1. L21 Ni2TaAl: vdW-DF2 V/N 14.1 Å^3/atom
2. monoclinic K2CuIn3Se6 [C2/c]: r2SCAN+D4 V/N 29.1 Å^3/atom [expt.: volume 28.88 Å³/atom (293 K, diffraction)]
3. spinel manganese thiochromite: GGA-PBEsol V/N 17.1 Å^3/atom [expt.: volume 18.45 Å³/atom (diffraction)]
4. monazite-type strontium selenate: MS2 V/N 14.6 Å^3/atom [expt.: volume 14.52 Å³/atom (diffraction)]
5. rock-salt barium oxide [Fm-3m]: PET-MAD (a learned potential that was trained on r2SCAN), at its own relaxed structure and not DFT's V/N 21.3 Å^3/atom
6. B2 TiOs: HSE V/N 14.5 Å^3/atom [expt.: volume 14.47 Å³/atom (diffraction)]
7. rock-salt rubidium chloride [Fm-3m]: BEEF-vdW V/N 38.7 Å^3/atom [expt.: volume 35.63 Å³/atom (diffraction)]
8. orthorhombic Gd4GaSbS9 [Aea2]: GGA-PBEsol V/N 21.5 Å^3/atom [expt.: volume 22.16 Å³/atom (293 K, diffraction)]
9. C1b MnPtSn: rVV10 V/N 20.5 Å^3/atom [expt.: volume 20.48 Å³/atom (diffraction)]
10. monoclinic LaSbS2Br2 [P2_1/c]: HSE V/N 30.4 Å^3/atom [expt.: volume 28.48 Å³/atom (diffraction)]
11. zinc-blende gallium nitride: GGA-PBE V/N 11.8 Å^3/atom [expt.: GaN (P63mc): volume 11.52 Å³/atom (diffraction)]
12. tetragonal Mn7SiO12 [I4_1/acd]: r²SCAN V/N 10.4 Å^3/atom [expt.: volume 10.33 Å³/atom (diffraction)]